| Crystal | Space group | Case | observed | Functional | Remark | Net moment [μB/atom] |
|---|---|---|---|---|---|---|
| B8 iron(II) oxide | No. 194 | - | - | LDA | - | 0.00 |
| MgNiS2 | No. 227 | - | - | rVV10 | - | 0.41 |
| cobalt | No. 225 | - | saturation moment per atom = 1.751 μB (β) | PBEsol | - | 1.61 |
| MnFeNi6 | No. 123 | (001)-plane biaxial strain: -3.6%, cell clamped out of plane | - | PBEsol | - | 1.15 |
| TaWCo4 | No. 216 | - | - | PBEsol | - | 0.22 |
| CsNa2Ni2F7 | No. 139 | - | - | r2SCAN | - | 0.00 |
| MnRhNiSn | F-43m | +3% biaxial strain in the (111) plane | unstrained MnRhNiSn (L2_1 Heusler, Fm-3m): saturation moment per atom = 1.01 μB | LDA | - | 1.04 |
| rhombohedral BiFeO3 | R3c | +3% uniaxial strain along [0001], other dimensions held | BiFeO3 (perovskite): saturation moment per atom = 0.01 μB (in a saturating field, 5 K, weak ferromagnetism of canted antiferromagnet, epitaxial film, SQUID magnetometry) | LDA | not the ground state | 0.89 |
| NbMn2Al | No. 225 | ferromagnetically ordered | - | PBE | - | 0.50 |
| KLaRu2O6 | I-42m | -0.75% biaxial strain in the (001) plane | - | PBEsol | - | 0.31 |
| Ca2FeSbO6 | No. 11 | pressurized to 3 GPa | - | PBE | not the ground state | 0.45 |
| ordered Zr0.5Ti0.5Cl3 | No. 162 | - | - | optB88-vdW | - | 0.07 |
| Na2NiO2 | No. 139 | - | - | WC | not the ground state | 0.40 |
| Co2Ni2Al3 | No. 166 | (0001) in-plane biaxial strain of +2.4% | - | PBE | - | 0.28 |
| CoNiCu2 | No. 65 | - | - | r2SCAN | - | 0.59 |
| Mn3AlC | No. 221 | [110] axis strained uniaxially by -2.4% | unstrained Mn3AlC (Pm-3m): saturation moment per atom = 0.726 μB (powder, 77 K, Faraday balance) | PBEsol | - | 0.78 |
| HfFeCoNi | No. 25 | - | - | LDA | - | 0.86 |
| Ce2YScO6 | No. 156 | pressurized to 8 GPa | - | PBEsol | - | 0.20 |
| antiperovskite Co3GaN | - | - | - | WC | - | 0.48 |
| EuIn2Al2 | No. 44 | - | - | PBEsol | - | 1.40 |
| Mn2Cr3O8 | No. 186 | - | - | PBE+U | - | 1.23 |
| V2RuFe | P4/mmm | +1.6% biaxial strain in the (100) plane | - | LAK | doubtful | 0.20 |
| Eu2InGaO5 | No. 46 | - | - | PBE+U | - | 1.56 |
| FeCoPtNi | No. 47 | (010) in-plane biaxial strain of +1.6% | unstrained Fe0.25Co0.25Ni0.25Pt0.25 (alloy, Fm-3m): saturation moment per atom = 1.456 μB (50 K, isothermal magnetization curve) | LDA | - | 1.36 |
| Ba3RuNiO7 | No. 107 | - | - | PBE+U | - | 0.29 |
| Li2CoCl4 | No. 65 | [010] axis strained uniaxially by +1.5% | unstrained Li2CoCl4 (Cmmm): saturation moment per atom = 0.34 μB (powder, in a saturating field, 2.5 K, SQUID magnetisation at 70 kOe) | PBEsol | - | 0.43 |
| EuHfO2Cl2 | No. 99 | - | - | PBE | - | 1.16 |
| Cs2Cu3VF12 | No. 12 | - | - | PBE+U | - | 0.00 |
| FeCo2Ni3 | No. 12 | - | - | LDA | - | 1.27 |
| Ca3Mg3FeP4 | No. 186 | - | - | PBE | - | 0.21 |
| CdMnS2 | No. 12 | (001) in-plane biaxial strain of +1% | - | PBE | - | 0.00 |
| TiNi6Ge3Si3 | P-6m2 | - | - | PBEsol | - | 0.04 |